DFT results

Q: What does EAM (force field) give for L12 Fe3Pt (space group Pm-3m) (-1% biaxial strain in the (001) plane)?
A: The lowest ω_opt(Γ) (< 0 if imaginary) is 141.9 1/cm.

Experiment gives ZnIn2Se4 (I-4) a smallest direct gap of 1.82 eV (thiogallate, 300 K, optical).
Task: estimate the HSE06 result for ZnIn2Se4 (zinc indium selenide) (space group I-4).
Answer: computed lowest direct bandgap 1.839 eV

Task: estimate the vdW-DF-C09 result for SnNiCuAg (space group Pmm2) (under uniaxial strain of +3% in the [001] direction).
Answer: computed bandgap 0.00 eV

Task: estimate the PBEsol result for BaMnPAs (space group I4/mmm) (+1.6% biaxial strain in the (110) plane).
Answer: a 3.934 Å, cell length c 23.46 Å, theoretical density 5.456 g/cc, mean nearest-neighbour (NN) spacing 2.694 Å, shortest Ba–X distance (X in the first shell) 3.330 Å and longest Ba bond length in the first coordination shell 3.934 Å

Task: estimate the vdW-DF-cx result for GaAuV2 (space group P4/mmm) (remark: doubtful: it includes the strain energy of another functional's geometry).
Answer: formation energy -0.09 eV per atom

Q: What does PBEsol+D3 give for a 2D slab of InS (indium(II) sulfide) (+6% in-plane biaxial strain)?
A: The strain energy is 50.64 meV/atom and the average in-plane stress (tensile positive) is 3.729 N/m.

Q: What does revTPSS give for Sn3SeTe2 (space group P-3m1)?
A: The mean atomic volume is 29.9 Å^3/atom.

Q: What does LDA give for zinc-blende HgSe (space group F-43m) (+1.2% biaxial strain in the (111) plane)?
A: The strain energy is 2.234 meV/atom and the average of the two in-plane principal stresses (tension taken as positive) is 1.070 GPa.

Task: estimate the LAK result for Al6NbV (space group C2/m) (at 8 gigapascals) (remark: doubtful).
Answer: DOS near EF (about ±0.2 eV) 0.117 states/eV per atom

Q: What does PET-OMat-S (machine-learned potential) give for NiAs2 (nickel diarsenide) (space group C2/c) (remark: without LO-TO splitting)?
A: The maximum zone-center phonon frequency (no LO-TO splitting) is 299 1/cm.

Q: What does PET-OMat-S (machine-learned potential) give for Zn2SeTe (space group R3m) (under biaxial strain of +0.5% in the (0001) plane)?
A: The mean atomic volume is 26.8 Å^3/atom.

As measured, unstrained C (diamond, Fd-3m) has a band gap of 5.5 eV (298 K).
Q: What does HSE06 give for diamond (carbon) ((111)-plane biaxial strain: +1.5%, cell clamped out of plane)?
A: The computed bandgap is 5.26 eV.

Task: estimate the PBE+U result for Sr3NiTa2O9 (space group P-3m1).
Answer: net magnetic moment μ 0.13 μ_B/atom

Q: What does HSE06@PBE give for Zn3Cs2N2Se (space group P6/mmm) (at 1.5 gigapascals)?
A: The computed bandgap is 1.15 eV.

Q: What does GW (G₀W₀@LDA) give for cubic perovskite rubidium lead tribromide (at 2 gigapascals)?
A: The computed bandgap is 2.35 eV.

Task: estimate the SevenNet-0 (machine-learned potential) result for NiCo2Ge6 (space group P-3m1).
Answer: lowest ω_opt(Γ) (< 0 if imaginary) 49.31 1/cm

Task: estimate the PBE result for VNb2Ta3N6 (space group Pm) (under biaxial strain of -3% in the (100) plane).
Answer: mean atomic volume 10.2 Å^3/atom

Q: What does r2SCAN give for MnFe3P4O16 (space group Pm)?
A: The computed Eg sampled on the k-grid (possibly larger than the full-zone gap, set to 0 when less than 0.1 eV) is 0.93 eV.

Task: estimate the PBEsol result for Pd8GeSi7 (space group Cm).
Answer: formation energy -0.61 eV per atom

Q: What does r2SCAN give for 2H-silver cobaltite (space group P6_3/mmc) (remark: without LO-TO splitting)?
A: The maximum zone-center phonon frequency (no LO-TO splitting) is 674 1/cm.

Q: What does MACE-MPA-0 (machine-learned potential) give for BiTaS4 (space group Cmmm)?
A: The mean atomic volume is 24.7 Å^3/atom.

Experimentally, CuInO2 (3-layer polytype, R-3m) has a highest zone-centre phonon of 678 cm⁻¹ (powder, Raman).
Task: estimate the PBE result for 2H delafossite copper indium oxide (remark: without LO-TO splitting).
Answer: maximum zone-center phonon frequency (no LO-TO splitting) 674 1/cm

Task: estimate the PBEsol result for a sheet of NbMoSe4 (+1.6% biaxial strain in its plane).
Answer: mean nearest-neighbour (NN) spacing 2.547 Å, thickness between the outermost atoms 3.322 Å, shortest Mo–X distance (X in the first shell) 2.539 Å and longest Mo bond length in the first coordination shell 2.547 Å

Task: estimate the PBEsol result for GaBAs2 (space group R3m).
Answer: mean atomic volume 18.2 Å^3/atom

Task: estimate the PBEsol result for ScBN2 (space group P3m1).
Answer: harmonic mean of the directional hole effective masses 0.765 m0

When Zr (Im-3m) at ambient pressure is measured, the volume is 23.72 Å³/atom (diffraction).
Task: estimate the PET-OMat-S (machine-learned potential) result for beta-Zr (space group Im-3m) (at 1 GPa).
Answer: mean atomic volume 22.5 Å^3/atom

Q: What does PBEsol give for WTaO4 (space group I-4m2) (at 12 GPa)?
A: The a is 3.939 Å, the cell length c is 8.202 Å, the theoretical density is 11.19 g/cc, the mean nearest-neighbour (NN) spacing is 1.970 Å and the ⟨dNN⟩ (W site, 6-fold coordination) is 2.013 Å.

Task: estimate the PBE result for ScNiSb (space group F-43m) (on the lattice of YNiSb) (remark: doubtful: the gap is so narrow that the bands may be inverted).
Answer: harmonic mean of the directional hole effective masses 0.313 m0

In experiments on unstrained FeAl (Pm-3m), the ordered moment is 0 μB (for Fe).
Task: estimate the PBEsol result for CsCl-type iron monoaluminide (under biaxial strain of +2.4% in the (001) plane).
Answer: DOS near EF (about ±0.2 eV) 1.108 states/eV per atom, average band velocity magnitude at EF 3.005 10⁵ m/s, spin polarisation in the vicinity of the Fermi level -75.92 %, largest on-site spin moment 0.764 Bohr magnetons, strain energy 10.74 meV/atom and average of the two in-plane principal stresses (tension taken as positive) 5.796 GPa

Task: estimate the MS2 result for Na3RbF4 (space group Pm-3m).
Answer: average electron effective mass 0.56 m0

Task: estimate the PBE result for GaAl2P3 (space group Cm).
Answer: mean atomic volume 20.9 Å^3/atom

Q: What does MACE-MPA-0 (machine-learned potential) give for BaSiO3 (space group Amm2) (-2% biaxial strain in the (001) plane)?
A: The strain energy is 8.629 meV/atom and the average of the two in-plane principal stresses (tension taken as positive) is -5.056 GPa.